Computed values

Calculations on Cr2(BO3)F3 (space group P2/c) with r2SCAN+U yield a largest local moment of 2.43 Bohr magnetons, a Js of 0.41 T and an energy of the lowest non-ferromagnetic order relative to the ferromagnetic state of -2 meV per magnetic atom. Calculations on EuThIr4 (space group F-43m) with r²SCAN yield a mass density of 17.15 g cm⁻³, an E_hull (compound itself excluded from the hull) of -44 meV/atom, a cohesive energy Ec of 6.87 eV/atom and a density of states at the Fermi level of 0.69 per eV per atom. Calculations on Ir₃Sc₂Si₅ (space group C2/c) with r²SCAN yield an average volume per atom of 16 Å^3/atom. With r2SCAN linear response, mean field, we obtain for Fe₂CoK₂O₆ (space group C222) a Néel temperature in the mean-field approximation (linear response) of 2012 K. Calculations on Cd₂Ba₅Li₄S₉ (space group R3̄m) with r2SCAN+rVV10 yield a net magnetic moment μ of 0.0 μ_B/atom. With r²SCAN, we obtain for Li₂Si₂O₅ (space group C222₁) a mass density of 2.19 g cm⁻³ and a cohesive energy Ec of 5.71 eV/atom. Experimentally, Li2Si2O5 (phase not stated) has a density of 2.454 g/cm³. Calculations on FeSc₂O₅H (space group R3m) with r²SCAN yield a calculated bandgap energy of 1.5 eV. With r2SCAN+U, we obtain for VFeNiO₄ (space group Pnma) an E_f of -1.8 eV/atom. With r2SCAN+rVV10, we obtain for WNBr3 (space group Cmc21) a bulk elastic modulus of 13 GPa. Calculations on PtCoF₆ (space group R3̄) with r2SCAN+U yield a largest local moment of 2.64 Bohr magnetons, a Js of 0.35 T and an energy of the lowest non-ferromagnetic order relative to the ferromagnetic state of 1 meV per magnetic atom. With r²SCAN, we obtain for Ru₃TiSr₄O₁₂ (space group P2₁/c) an average volume per atom of 12 Å^3/atom. Calculations on perovskite MnRbF₃ (space group Pm3̄m) with r2SCAN+U fit to orders, Monte Carlo yield a Néel temperature TN from a fit to the energies of magnetic orderings of 76 K. Experiment gives it a Néel temperature of 82 K (single crystal, ultrasonic attenuation). Calculations on MnCoF₆ (space group R3̄) with r2SCAN+U yield an E_AFM − EFM at the same geometry of 4.2 meV per magnetic atom, a change in ferromagnetic stabilization energy per 1% increase in volume of 1.12 meV per magnetic atom, a volume change on going from antiparallel to parallel spin order of 1.18 %, a ferromagnetic moment size normalised to that in the antiparallel configuration of 1.00, a magnitude of the change in the energy difference between parallel and antiparallel spin configurations on 1% volume expansion of 1.12 meV per magnetic atom and a magnitude of the volume change needed to make the two magnetic orders degenerate of 1.4 %. With r2SCAN+U, we obtain for Ba2FeO3 (space group Pnma) a mass density of 6.00 g cm⁻³ and an E_hull (compound itself excluded from the hull) of 58 meV/atom. With r2SCAN+U, we obtain for NbCr₃O₈ (space group P2) an average volume per atom of 10 Å^3/atom. With r2SCAN, harmonic, we obtain for AlCu₄Li₂Si (space group P4/mmm) a r2SCAN frequency of the lowest optical mode at Γ (negative values denote imaginary frequencies) of 94 cm⁻¹, a r2SCAN wavenumber of the highest optical mode at Γ excluding the non-analytical term of 457 cm⁻¹, a lowest phonon frequency at cell-doubling wave vectors from r2SCAN (negative values denote imaginary modes) of 74 cm⁻¹, a frequency of the most unstable phonon mode from r2SCAN (negative, or 0 if all modes are stable) of 0 cm⁻¹, a highest phonon frequency calculated with r2SCAN of 460 cm⁻¹ and a mode-averaged phonon frequency ω_avg from the r2SCAN meta-GGA of 242 cm⁻¹. Calculations on LiTaWO6 (space group P-421m) with r²SCAN yield a mass density of 7.56 g cm⁻³, an E_hull (compound itself excluded from the hull) of 8 meV/atom and a cohesive energy Ec of 6.50 eV/atom. Calculations on CoB (space group I4₁/amd) with GGA-PBE yield an average volume per atom of 8 Å^3/atom. Experimentally, CoB (Pnma) has a volume of 7.86 Å³/atom (diffraction). Calculations on Al₂Fe₃ (space group R3̄m) with r²SCAN yield a largest local moment of 2.78 Bohr magnetons, a Js of 1.00 T and a spin polarization ratio at the Fermi energy (absolute value) of 27 %. With r²SCAN, we obtain for TaRh3B (space group Pm-3m) an E_f of -0.3 eV/atom. With r2SCAN+U, we obtain for MoWI₂Br₄ (space group C2/m) an E_f of -0.6 eV/atom. With GGA-PBE, we obtain for VO (space group Pmmn) a largest local moment of 1.72 Bohr magnetons, a Js of 0.00 T and an energy of the lowest non-ferromagnetic order relative to the ferromagnetic state of -480 meV per magnetic atom. With r²SCAN, we obtain for Ni₈MoW (space group P4/m) an average volume per atom of 11 Å^3/atom. With r²SCAN, we obtain for Heusler SnZrCo₂ (space group Fm3̄m) a calculated bandgap energy of 0.0 eV. Calculations on Ga₂S₃ (space group Cmc2₁) with r²SCAN yield a calculated smallest direct band-gap energy Eg,dir of 2.22 eV. In experiments on Ga2S3 (Cc), the band gap is 3.2 eV. With r2SCAN+U, we obtain for Ti₂O₂F (space group C2/c) a net magnetic moment μ of 0.0 μ_B/atom. With r2SCAN+rVV10, we obtain for HgAg₂O₂ (space group C2/m) a mass density of 8.72 g cm⁻³, an E_hull (compound itself excluded from the hull) of 90 meV/atom and a cohesive energy Ec of 2.76 eV/atom. Calculations on Pt₂HfMg (space group Fm3̄m) with r²SCAN yield an E_f of -1.1 eV/atom. Calculations on Bi₃Au₃Gd₂ (space group Imm2) with r²SCAN yield a net magnetic moment μ of 0.0 μ_B/atom. Calculations on Zn₆Ru (space group Fm3̄m) with r²SCAN yield a net magnetic moment μ of 0.0 μ_B/atom. With GGA-PBEsol, we obtain for CoVZr (space group Pnma) an E_f of -0.2 eV/atom. Calculations on Rb2MgSiS4 (space group Fddd) with HSE yield a calculated smallest direct band-gap energy Eg,dir of 4.07 eV.